Calculated properties

At the HSE06 level, Y2CSe (P63/mmc) shows a computed least direct gap of 1.01 eV.

At the HSE06 level, alpha-BaZn2As2 (Pnma) shows a computed least direct gap of 0.76 eV.

At the HSE06 level, Ga<sub>2</sub>Mg<sub>2</sub>Te<sub>5</sub> (P-3m1) shows a computed least direct gap of 0.70 eV and a computed band gap with spin-orbit coupling of 0.43 eV.

At the HSE06 level, Nb3VO8 (Cm) shows a computed least direct gap of 0.48 eV.

According to HSE06, CeNa<sub>2</sub>Rb<sub>2</sub>O<sub>4</sub> (C2/m) has a computed least direct gap of 3.64 eV, a density of 4.15 g/cm³ and an energy above competing phases of -1 meV/atom.

According to HSE06, 3R-ScAgO<sub>2</sub> has a computed least direct gap of 4.15 eV.

At the HSE06 level, CaAs<sub>2</sub>O<sub>6</sub> (P-31m) shows a computed least direct gap of 6.01 eV.

At the HSEsol level, strontium yttrium oxide (SrY<sub>2</sub>O<sub>4</sub>) (Pnma) shows a computed least direct gap of 5.24 eV, a density of 5.51 g/cm³ and an energy above competing phases of -7 meV/atom. In the lab, SrY2O4 (Pnma) shows a band gap of 6.1 eV (vacuum-ultraviolet reflectance) and a density of 5.28 g/cm³ (ceramic, 298 K, bulk density of sintered sample, 98.8% dense).

According to HSE06, AlCdSbSe (R3m) has a computed least direct gap of 1.24 eV and a computed band gap with spin-orbit coupling of 1.03 eV.

At the HSE06 level, Sc<sub>2</sub>Sr<sub>3</sub>Li<sub>2</sub>O<sub>5</sub>S<sub>2</sub> (I4/mmm) shows a computed least direct gap of 4.73 eV.

At the HSE06 level, AlCdAgTe<sub>3</sub> (Cm) shows a computed least direct gap of 1.34 eV and a computed band gap with spin-orbit coupling of 1.21 eV.

At the HSE06 level, Ho<sub>3</sub>Ga<sub>5</sub>O<sub>12</sub> garnet (remark: 4f levels left out) shows a computed least direct gap of 5.31 eV.

At the r2SCANh level, orthorhombic MoCaO<sub>3</sub> shows a computed least direct gap of 1.04 eV, a density of 5.17 g/cm³ and an energy above competing phases of 18 meV/atom. Measurements on it find a density of 5.171 g/cm³ (perovskite type, X-ray cell volume).

At the HSE06 level, NaC<sub>6</sub>H<sub>3</sub>O<sub>4</sub>N<sub>2</sub>·2H<sub>2</sub>O (P-1) shows a computed least direct gap of 4.35 eV.

According to HSE06, AlCu<sub>2</sub>BS<sub>4</sub> (I-4) has a computed least direct gap of 2.98 eV.

According to r2SCAN+U, the magnesium gallium vanadium oxide MgGaVO₄ (Imma) has a computed least direct gap of 1.36 eV and a computed band gap with spin-orbit coupling of 1.30 eV.

At the HSE06 level, yttrium calcium oxyborate (Ca<sub>4</sub>YO(BO<sub>3</sub>)<sub>3</sub>) (Cm) shows a computed least direct gap of 6.25 eV.

According to HSE06, ordered Ga<sub>0.5</sub>Al<sub>0.5</sub>Sb (R3m) has a computed least direct gap of 1.05 eV and a computed band gap with spin-orbit coupling of 0.82 eV.

According to r²SCAN, FeCuYBaO<sub>5</sub> (P4mm) has a computed least direct gap of 0.96 eV and a computed band gap with spin-orbit coupling of 0.44 eV.

At the HSE06 level, Fe<sub>3</sub>Li<sub>3</sub>OF<sub>7</sub> (Cc) shows a computed least direct gap of 3.84 eV.

According to HSE06, λ-lanthanum borate has a computed least direct gap of 6.70 eV, a density of 5.31 g/cm³ and an energy above competing phases of -62 meV/atom. When LaBO3 (high-temperature monoclinic, P21/m) is measured, the density is 5.06 g/cm³ (directly measured density).

At the HSE06 level, BiInO4 (Cmmm) shows a computed least direct gap of 0.78 eV and a computed band gap with spin-orbit coupling of 0.83 eV.

At the HSE06 level, Ga<sub>2</sub>Zn<sub>3</sub>Te<sub>6</sub> (C2) shows a computed least direct gap of 1.55 eV and a computed band gap with spin-orbit coupling of 1.26 eV. Measurements on Ga2Zn3Te6 (alloy, F-43m) find a band gap of 1.53 eV (300 K, handbook value).

At the HSE06 level, cesium tetrafluorobromate (CsBrF<sub>4</sub>) (Immm) shows a computed least direct gap of 5.09 eV.

At the HSE06 level, RuP<sub>3</sub> (P-1) shows a computed least direct gap of 2.09 eV and a computed band gap with spin-orbit coupling of 1.92 eV.

According to HSE06, lithium pyrosilicate (Li<sub>6</sub>Si<sub>2</sub>O<sub>7</sub>) (P-42<sub>1</sub>m) has a computed least direct gap of 6.90 eV, a density of 2.43 g/cm³ and an energy above competing phases of 15 meV/atom.

At the HSE06 level, Bi2Si3O9 (P63/m) shows a computed least direct gap of 5.09 eV.

At the HSE06 level, rhombohedral BaCeO3 (R-3c) shows a computed least direct gap of 4.13 eV. When BaCeO3 (Pnma) is measured, the optical gap is 3.1 eV (powder, onset of absorption edge, air-annealed, optical transmission).

According to HSE06, InAlSb2 (P-4m2) has a computed least direct gap of 1.27 eV and a computed band gap with spin-orbit coupling of 1.03 eV.

According to HSE06, Fe<sub>5</sub>Ni<sub>2</sub>Li<sub>5</sub>O<sub>12</sub> (C2) has a computed least direct gap of 3.12 eV.

At the HSE06 level, TiMg<sub>6</sub>O<sub>8</sub> (Fm-3m) shows a computed least direct gap of 5.51 eV.

According to HSE06, ordered AgBSe<sub>1.5</sub>S<sub>0.5</sub> (C2) has a computed least direct gap of 2.63 eV, a density of 5.75 g/cm³ and an energy above competing phases of 65 meV/atom.